Computed values

When tetragonal ZrSc₂SrO₆ in P4/mmm is calculated with PBEsol, the volume is 12.5 Å³ per atom.
We ran LDA on SnSi3O8 in Cmmm (-2.4% uniaxial strain along [001]) and found that its lattice constant a is 6.057 Å, its lattice constant b is 6.203 Å, its lattice constant c is 5.505 Å, its density is 5.314 g/cm³, its mean distance to the nearest neighbour is 1.787 Å and its shortest distance from Sn to its first shell of neighbours is 1.960 Å.
When ZrMoSi4 in P2 (-0.8% uniaxial strain along [001]) is calculated with SevenNet-l3i5 (machine-learned potential), the volume is 15.0 Å³ per atom.
We ran PBE on orthorhombic Ge₂SiC in Pmm2 (-2% uniaxial strain along [010]) (remark: without LO-TO splitting) and found that its highest zone-center phonon frequency is 732 cm⁻¹.
When tetragonal Al₂RhCo in P4/mmm is calculated with PET-OMat-S (machine-learned potential), the volume is 12.7 Å³ per atom.
When AlFe₂B₂ MAB phase is calculated with MS2, the net magnetic moment is 0.58 μB per atom. Measurements on it find a saturation moment per atom of 0.5 μB (orthorhombic AlFe2B2 type, powder, SQUID magnetometry).
We ran SevenNet-0 (machine-learned potential) on rhombohedral lithium hexafluoroaurate (LiAuF₆) in R-3 and found that its volume is 13.4 Å³ per atom.
We ran PBE on trigonal Co₂NBr in P3m1 (remark: doubtful) and found that its net magnetic moment is 0.24 μB per atom.